[GW (G0W0@PBE)] trigonal ordered In0.5Ga0.5P0.5As0.5 (space group P3m1), -1% uniaxial strain along [0001]: calculated band gap = 0.59 eV
[GGA-PBE] cubic ordered CaTe0.75Se0.25 (space group Pm-3m): heat of formation = -1.72 eV atom⁻¹
[PET-OMat-S (machine-learned potential)] ZnGa2As2 (space group Cmmm) (remark: without LO-TO splitting): highest optical phonon frequency at Γ = 159 cm⁻¹
[TPSS] wurtzite BeS: electron effective mass m* = 0.41 mₑ
[r²SCAN] orthorhombic HfW7N8 (space group Cmmm), on the lattice of HfNb7N8: density of electronic states g(E) within roughly 0.4 eV on either side of the Fermi level = 0.482 states/eV per atom
[rSCAN] orthorhombic ordered Si0.5Ge0.5 (space group Imm2): heat of formation = 0.02 eV atom⁻¹
[GLLB-SC] orthorhombic BaSi6N8 (space group Imm2): electron effective mass m* = 1.21 mₑ
[WC] MoReS4, atomically thin sheet, +2% biaxial strain in its plane: WF = 4.46 eV
[PET-OMAD-S+D3(BJ) (machine-learned potential)] nevskite (BiSe), +1.5% biaxial strain in the (0001) plane: atomic volume = 27.6 Å^3/atom [experiment: unstrained BiSe (Fm-3m): volume = 26.87 Å³/atom (diffraction)]
[r²SCAN] monoclinic SnWO5 (space group Pm), +0.8% biaxial strain in the (001) plane (remark: doubtful): electron effective mass m* = 0.66 mₑ
[LDA] rhombohedral ordered Sc0.5Al0.5N (space group R-3m): calculated band gap = 0.64 eV
[MACE-MPA-0 (machine-learned potential)] trigonal Ca2GeO4 (space group P-3m1): atomic volume = 14.4 Å^3/atom [experiment: Ca2GeO4 (Pnma): volume = 14.46 Å³/atom (295 K, diffraction)]